r2SCAN+rVV10 gives tetragonal K₆O₂IBr (P4/mmm) a calculated SOC-corrected minimum direct gap of 1.43 eV. r2SCAN+rVV10 gives orthorhombic cesium lanthanum iodide CsLaI₄ (Cmc2₁) a calculated SOC-corrected minimum direct gap of 2.98 eV. r2SCAN+rVV10 gives trigonal potassium silver hafnium chloride KAgHfCl₆ (P3̄1c) a calculated SOC-corrected minimum direct gap of 3.21 eV. r2SCAN+rVV10 gives orthorhombic tin selenide (Cmcm) a calculated SOC-corrected minimum direct gap of 1.00 eV. As measured, SnSe (orthorhombic (GeS-type, Pnma)) has a smallest direct gap of 1.07 eV (single crystal, 20 K, photoreflectance). DFT (r2SCAN) predicts that orthorhombic cesium gold germanide Cs₃AuGe₄ (Pmmn) has a calculated SOC-corrected minimum direct gap of 1.10 eV. DFT (r2SCAN) gives monoclinic lanthanum hafnium fluoride LaHfF₇ (P2₁) a calculated SOC-corrected minimum direct gap of 7.29 eV. DFT (r2SCAN) gives cubic Na₃TeF (Pm3̄m) a calculated SOC-corrected minimum direct gap of 3.06 eV. r2SCAN+rVV10 predicts that orthorhombic potassium silver tantalum selenide K₂AgTaSe₄ (Fddd) has a calculated SOC-corrected minimum direct gap of 2.26 eV. r2SCAN+rVV10 predicts that orthorhombic potassium nickel telluride K₂Ni₃Te₄ (Fmmm) has a calculated SOC-corrected minimum direct gap of 0.40 eV. DFT (r2SCAN) predicts that monoclinic potassium scandium tungstate (C2/c) has a calculated SOC-corrected minimum direct gap of 3.71 eV. r2SCAN+rVV10 gives monoclinic thallium strontium uranium selenide Tl₂Sr₂USe₆ (C2/m) a calculated SOC-corrected minimum direct gap of 0.79 eV. r2SCAN+rVV10 predicts that C8H8Br2Pt (P21/c) has a calculated SOC-corrected minimum direct gap of 2.45 eV.